Calculated properties

## ordered Sc0.25Ga0.5Al0.25N (space group Pmm2)
HSE06 results
theoretical band gap: 3.8 eV

## Ge7Si6C3 (space group R3m), pressure: 6 GPa
r²SCAN results
theoretical band gap: 0.0 eV

## Cd5OTe4 (space group I-4m2)
evGW0@PBEsol results
theoretical band gap: 1.1 eV

## ordered Hg0.8Zn0.2Se0.2Te0.8 (space group I-4m2)
r2SCANh results
theoretical band gap: 0.2 eV

## Ti4N3 (space group R-3m)
rev-vdW-DF2 results
theoretical band gap: 0.0 eV

## ZnCdHg4S2Se4 (space group Cm), +3% equibiaxial strain in (100)
HSE06 results
theoretical band gap: 0.5 eV

## tantalum dioxide (space group R-3m)
HSE06+D3(BJ) results
theoretical band gap: 0.0 eV
measured: TaO2 (P42/mnm): band gap = 0.3 eV (film, spectroscopic ellipsometry)

## NiCo6Pt (space group P-6m2)
PBEsol+DMFT results
theoretical band gap: 0.0 eV